DFT results

1. tetragonal GaHg2CuSe4 in I-4, point defect Zn(Ga), 1 out of 5: r2SCAN meta-GGA length of lattice vector a 5.920 Å, lattice parameter c 11.55 Å, average nearest-neighbor distance at the 4-coordinate dopant site 2.449 Å, volumetric strain based on volume per atom -0.261 %
2. triclinic Ti5HfN4 in P-1, point defect O(N) (next to 1 Hf and 5 Ti), 1 out of 12: r2SCAN meta-GGA length of lattice vector a 3.054 Å, lattice parameter b 6.121 Å, lattice parameter c 6.683 Å, average nearest-neighbor distance at the 6-coordinate dopant site 2.136 Å, volumetric strain based on volume per atom -0.146 %
3. trigonal Al3Sc2YN6 in P-3m1: DFT (PBEsol) length of lattice vector a 3.069 Å, lattice parameter c 15.07 Å
4. tetragonal Co2Fe9Mn in P4/mmm, point defect Mo(Fe) (site 4 of 4), 1 out of 18: DFT (PBEsol) length of lattice vector a 3.965 Å, lattice parameter c 8.469 Å, average nearest-neighbor distance at the 8-coordinate dopant site 2.475 Å, volumetric strain based on volume per atom 2.105 %
5. K3NaCu2P2 in Pm, Ba substituting for K (site 2 of 3), 1 in 12: r2SCAN meta-GGA length of lattice vector a 5.890 Å, lattice parameter b 5.500 Å, lattice parameter c 6.288 Å, average nearest-neighbor distance at the 15-coordinate dopant site 3.548 Å, volumetric strain based on volume per atom 0.115 %
6. hP12-WB2, point defect S(B) (site 3 of 3), 1 out of 32: r2SCAN meta-GGA length of lattice vector a 3.026 Å, lattice parameter c 14.02 Å, average nearest-neighbor distance at the 3-coordinate dopant site 2.067 Å, volumetric strain based on volume per atom 1.394 %
7. HfTa6Mo2 in C2/m: r2SCAN meta-GGA length of lattice vector a 10.46 Å, lattice parameter b 3.249 Å, lattice parameter c 9.984 Å, crystal density 15.06 g/cc, mean nearest-neighbour distance 2.759 Å, cell angle beta (conventional cell) 108.8 °
8. Cr3N2, thin film exposing the (0001) face, with a thickness of about 7 Å: DFT (PBEsol) length of lattice vector a 4.654 Å, mean nearest-neighbour distance 1.849 Å, thickness t measured between outermost atomic centres 6.506 Å
9. wurtzite-derived Mg2PN3, point defect Fe(P), 1 out of 6: r2SCAN meta-GGA length of lattice vector a 9.720 Å, lattice parameter b 5.640 Å, lattice parameter c 4.813 Å, average nearest-neighbor distance at the 4-coordinate dopant site 1.788 Å, volumetric strain based on volume per atom 1.974 %
10. orthorhombic SnPd2Sr5 in Fmmm: r2SCAN meta-GGA length of lattice vector a 11.79 Å, lattice parameter b 11.79 Å, lattice parameter c 15.37 Å
11. Ba2MgUO6 in Fm-3m, F substituting for O, 1 in 18: DFT (PBEsol) length of lattice vector a 8.359 Å, average nearest-neighbor distance at the 2-coordinate dopant site 2.187 Å, volumetric strain based on volume per atom 0.712 %
12. In8N3As5 in Pmm2, Se substituting for As (site 1 of 3), 1 in 10: r2SCAN meta-GGA length of lattice vector a 4.019 Å, lattice parameter b 16.34 Å, lattice parameter c 5.615 Å, average nearest-neighbor distance at the 4-coordinate dopant site 2.788 Å, volumetric strain based on volume per atom 0.645 %
13. KSn2I5 in Fmmm, In substituting for Sn, 1 in 8: r2SCAN meta-GGA (remark: doubtful: the cells may differ in a second way, such as a distortion that only some of them made, so their differences needn't come from the stated change) length of lattice vector a 12.84 Å, lattice parameter b 12.75 Å
14. orthorhombic GaLiK2As2 in Cmce: HSE06 hybrid DFT length of lattice vector a 12.46 Å, lattice parameter b 15.41 Å, lattice parameter c 6.232 Å, crystal density 3.382 g/cc, mean nearest-neighbour distance 2.828 Å, closest atom–atom distance 2.537 Å; vs expt.: a = 12.445, b = 15.243, c = 6.232 Å (diffraction, on the paper's own axes)
15. LiBa2ReN4 in P21/m: r2SCAN meta-GGA length of lattice vector a 6.540 Å, lattice parameter b 6.002 Å, lattice parameter c 7.484 Å; vs expt.: a = 6.51, b = 5.989, c = 7.374 Å (single crystal, single-crystal X-ray diffraction, on the paper's own axes)
16. tetragonal Co2IrMo in P4/mmm, point defect Rh(Ir), 1 out of 8: DFT (PBEsol) length of lattice vector a 3.684 Å, lattice parameter c 3.609 Å, average nearest-neighbor distance at the 12-coordinate dopant site 2.587 Å, volumetric strain based on volume per atom -0.168 %
17. rhombohedral SnIn2Au2Pd3 in R3m: DFT (PBEsol) length of lattice vector a 4.420 Å, lattice parameter c 26.49 Å, crystal density 11.80 g/cc, mean nearest-neighbour distance 2.708 Å, closest atom–atom distance 2.628 Å
18. V2Ti2O7 in C2/m: r2SCAN meta-GGA length of lattice vector a 6.216 Å, lattice parameter b 8.448 Å, lattice parameter c 5.092 Å
19. hexagonal TaB2, point defect Ce(Ta), 25% Ce-doped: r2SCAN meta-GGA length of lattice vector a 3.140 Å, lattice parameter c 3.502 Å, average nearest-neighbor distance at the 12-coordinate dopant site 2.548 Å, volumetric strain based on volume per atom 9.691 %
20. tetragonal Sc2Sr3O5Te in P4/mmm: r2SCAN meta-GGA length of lattice vector a 4.131 Å, lattice parameter c 11.17 Å
21. corundum-type In2O3 in R-3c, point defect Y(In), 1 out of 12: r2SCAN meta-GGA length of lattice vector a 5.529 Å, lattice parameter c 14.62 Å, average nearest-neighbor distance at the 6-coordinate dopant site 2.270 Å, volumetric strain based on volume per atom 1.186 %
22. Fe4Ir2GaGe in P-4m2, Zn substituting for Ga, 1 in 4: DFT (PBEsol) length of lattice vector a 4.138 Å, lattice parameter c 5.837 Å, average nearest-neighbor distance at the 8-coordinate dopant site 2.548 Å, volumetric strain based on volume per atom -0.037 %
23. CaCu2O3 in Pmmn, H substituting for O (4-fold site), 16.7% H: r2SCAN meta-GGA length of lattice vector a 4.060 Å, lattice parameter b 10.02 Å, lattice parameter c 3.465 Å, average nearest-neighbor distance at the 2-coordinate dopant site 1.634 Å, volumetric strain based on volume per atom -3.695 %
24. trigonal Ga2In2SeTe3 in P3m1, point defect Pb(In) (site 1 of 2), 1 out of 8: r2SCAN+D3(BJ) length of lattice vector a 4.147 Å, lattice parameter c 17.21 Å, average nearest-neighbor distance at the 4-coordinate dopant site 3.126 Å, volumetric strain based on volume per atom 0.979 %